First-principles data

r2SCAN+D4 predicts that ordered Mg0.2Cd0.4Zn0.4S in Cm has a hole mass (harmonic mean over directions) of 0.501 m_e.
DFT (PBEsol) predicts that Nb substituting for Hf in NaBiHf2O6 in C2/m (1 in 6) (remark: doubtful: differences from other cells or methods may come from unequal k-meshes, smearings or other settings) has a largest spin moment on one atom of 0.387 μB.
WC predicts that the (11-20) surface of Hf2C in R-3m (t_film = 4.9 Å) (remark: doubtful: it includes the strain energy of another functional's geometry) has a surface energy of 3.0 J/m2.
MACE-MPA-0 (machine-learned potential) gives InRbP in C2/m (remark: without LO-TO splitting) a highest zone-center phonon of 242 cm-1.
MACE-MPA-0+D3(BJ) (machine-learned potential) gives Au4In4TeSe7 in Pm a formation energy of -0.3 eV/atom.
r2SCAN meta-GGA predicts that the (100) surface of La3Si2C2 in I4/mmm (t_film = 7.6 Å) has a surface energy of 1.2 J/m2.
DFT (PBEsol) predicts that the (110) surface of GaZn2Hf2 in Cmmm (t_film = 8.0 Å) has a work function of 3.8 eV.
MACE-MPA-0 (machine-learned potential) predicts that Y2InGaAl4 in P4/mmm has a volume of 20 Å³/atom.
SevenNet-l3i5+D3(BJ) (machine-learned potential) gives a N-for-O substitution (1-fold site) in BaH5O3Br in P4/nmm (sublattice concentration 1/12) (remark: doubtful) a substitution energy of 4.5 eV.
HISS predicts that the (11-20) surface of VMnKF6 in P312 (t_film = 10.9 Å) has an ionization potential of 7.6 eV.
DFT (PBEsol) gives a neutral H vacancy defect (site 1 of 4) in AgC2N2H4S in P-1 (cell size N_atoms = 60) a calculated widest gap near the Fermi level of 2.575 eV and a calculated gap between filled and empty levels of 0.345 eV.
GAM predicts that ordered Sc3Hf1.5Ti0.5N4 in Cm (remark: doubtful: it includes the strain energy of another functional's geometry) has an energy of mixing from Sc3Hf2N4 and Sc3Ti2N4 in the R-3m structure of 2.238 meV/atom.
r2SCAN meta-GGA gives PdCoLa2C in P4/mmm a calculated band gap of 0.0 eV.
DFT-LDA predicts that the (10-10) surface of CuTi6Te2 in P-62m (t_film = 18.3 Å) (remark: doubtful: it includes the strain energy of another functional's geometry) has a surface energy of 1.5 J/m2.
DFT (PBEsol) predicts that the (10-10) surface of KPbBi in P63mc (4.0 Å film) has a surface energy of 0.4 J/m2.
r2SCAN meta-GGA predicts that PtRh2CoAl4 in C2/m has a volume of 13 Å³/atom.
rVV10 predicts that Cd substituting for Ga (site 6 of 8) in Ga8TeSe5S2 in P1 (1 in 16) (remark: doubtful: the moment doesn't fit the electron count, so bands are partly filled on this k-mesh) has a net spin moment of the cell of 0.534 μB and a largest spin moment on one atom of 0.035 μB.
DFT (PBEsol) gives the (001) surface of InCuAu3 in P2_1/c (t_film = 16.6 Å) a calculated band gap of 0.0 eV.
r2SCAN meta-GGA predicts that AlPt2Hf2Sb in I-42d has a bulk modulus of 154 GPa.
Experiment gives undoped TaLiO3 (R3c) a band gap of 4.64 eV (optical absorption edge). HSE06@PBE predicts that a F-for-O substitution (next to 2 Li and 1 Ta) in TaLiO3 in Cmcm (sublattice concentration 1/18) has a calculated widest gap near the Fermi level of 4.283 eV, a calculated gap between filled and empty levels of 0.993 eV, a net spin moment of the cell of 1 μB and a largest spin moment on one atom of 0.262 μB.
DFT (PBEsol) gives the (010) surface of Pt5Co in Cmmm (t_film = 11.6 Å) a work function of 5.6 eV.
DFT (PBEsol) gives V substituting for Nb in Ti2NbCo3 in C2/c (1 in 4) a lattice constant a of 7.639 Å, a lattice constant b of 11.63 Å, a lattice constant c of 4.029 Å, a mean distance from the doped site to its 12 nearest neighbours of 2.644 Å and a change in volume per atom of -1.457 %.
DFT (PBEsol) gives MoFe2Al in Fm-3m (remark: not the ground state) a formation energy of -0.2 eV/atom.
r2SCAN+D3(BJ) predicts that a Cu-for-Zn substitution in ZnSnMg2O4 in Pmm2 (sublattice concentration 1/4) has a net spin moment of the cell of 1 μB and a largest spin moment on one atom of 0.515 μB.
optPBE-vdW predicts that the (10-11) surface of U2PN2 in P-3m1 (t_film = 11.6 Å) has a work function of 2.7 eV.
HSE06 hybrid DFT predicts that the (0001) surface of GaRh2Sc4 in R-3m (t_film = 14.5 Å) has a density of states within about 0.2 eV of the Fermi level of 0.396 states/eV per atom.
r2SCAN+rVV10 predicts that the (101) surface of Co8Sn in I4/mmm (9.7 Å film) has a work function of 4.2 eV.
BEEF-vdW predicts that a Br-for-N substitution in RuN2 in Pnnm (sublattice concentration 1/16) has a density of states within about 0.4 eV of the Fermi level of 0.460 states/eV per atom.
BEEF-vdW predicts that the (100) surface of ZnMg2N2 in C2/m (t_film = 13.9 Å) has an electron affinity of 3.8 eV.
r2SCAN meta-GGA gives Mg8SbAs3N2 in Amm2 a formation energy of -0.7 eV/atom.
HSE06 hybrid DFT gives a N-for-P substitution (next to 4 In) in Ga5In2P3Sb4 in Cm (sublattice concentration 1/9) a substitution energy of 1.9 eV.
r2SCAN+D3(BJ) predicts that a Cl-for-Te substitution (3-fold site) in a sheet of As2Te3 (doped with 16.7% chlorine) (remark: doubtful: the moment doesn't fit the electron count, so bands are partly filled on this k-mesh) has a net spin moment of the cell of 0.668 μB and a largest spin moment on one atom of 0.186 μB.